Simulation summary

Crystal  Case  Method  Volume [Å³ per atom]  lab value
thortveitite-type magnesium pyroarsenate  +2% uniaxial strain along [100]  PET-OMat-S (machine-learned potential)  12  unstrained Mg2As2O7 (C2/m): volume = 11.77 Å³/atom (diffraction)